Calculated properties

We ran PBEsol on the (010) surface of TiSi (space group Cmmm) (8.3 Å film) and found that its work function is 3.65 eV.
When I at the S position (site 2 of 2) in Hf₂SSeTe₂ (space group Cm) (1 in 4) is calculated with PBE+D3(BJ), the density of states within about 0.4 eV of the Fermi level is 0.241 states/eV per atom.
When a free-standing 2D crystal of Sb₂Se₂Te is calculated with HSE06, the calculated widest gap near the Fermi level is 1.169 eV and the calculated gap between filled and empty levels is 1.169 eV.
When SbSeI (space group Pnma) is calculated with HSE06@PBE, the calculated widest gap near the Fermi level is 1.955 eV and the calculated gap between filled and empty levels is 1.955 eV. Experimentally, SbSeI (Pnma) has a band gap of 1.61 eV (SbSI type).
When a (111)-oriented film of Nb (about 10 Å thick, with W for the outermost Nb) is calculated with PBE, the density of states within about 0.2 eV of the Fermi level is 1.109 states/eV per atom.
We ran PBEsol on a BiSbSTe₂(010) slab (space group Cm) (4.2 Å film) and found that its calculated smallest direct gap is 1.223 eV.
We ran HSE06@PBE on a wurtzite GaN(101̄0) slab (space group P6₃mc) (8.4 Å film) and found that its electron affinity is 3.87 eV. As measured, the (10-10) surface of GaN (P63mc) has an electron affinity of 4.06 eV ((10-10) face, scanning tunnelling spectroscopy in vacuum).
When a MgPb₄SnS₆(110) slab (space group P2/m) (10.8 Å film) is calculated with HSE06, the electron affinity is 3.81 eV.
When Ti₂Cr₆CN₃ (space group C2) is calculated with MACE-MPA-0 (machine-learned potential), the shear modulus (Hill average) is 73.33 GPa, the Young's modulus (Hill average) is 191.5 GPa, the highest zone-centre vibration of the computed cell is 613.1 cm⁻¹, the energy of mixing from Ti8CN3 and Cr8CN3 in the C222 structure is -29.78 meV/atom, the Poisson's ratio (Hill average) is 0.306 and the longitudinal speed of sound in a polycrystal is 6.475 km/s.
When the (001) surface of HfOS (space group P213) (11.3 Å film) is calculated with HSE06@PBE, the calculated band gap is 3.31 eV.
We ran PBE on a neutral O vacancy (site 2 of 5) in In2GeSiO7 (space group Cm) (33-atom cell, from the pure elements) and found that its defect formation energy is 3.22 eV.
We ran LDA on CoI₂ (space group P3̄m1) and found that its net moment is 0.33 μB per atom.